Computed values

1. Al4P2AsSb in Pm: PBE+D3(BJ) volume 22.9 Å³/atom
2. rutile HfO$_2$ in P4$_2$/mnm, at 3 GPa: PBE volume 12.5 Å³/atom; vs lab value: HfO2 (P21/c) at ambient pressure: volume = 11.53 Å³/atom (diffraction)
3. MgO$_2$ in P4$_2$/mnm: PBE volume 11.8 Å³/atom
4. Cd$_3$SSe$_2$ in P3m1: Stillinger-Weber (force field) volume 26.7 Å³/atom
5. La$_2$MoN$_2$O$_2$ in P$\bar{6}$m2, at 5 GPa: MACE-MPA-0 (machine-learned potential) volume 15.7 Å³/atom
6. FeMnB$_8$ in P2/m: PBEsol volume 7.1 Å³/atom
7. rock-salt ZrN: SevenNet-0 (machine-learned potential) volume 12.3 Å³/atom; vs lab value: volume = 11.99 Å³/atom (diffraction)
8. IrAg$_3$ in Pnnm: PBE volume 16.7 Å³/atom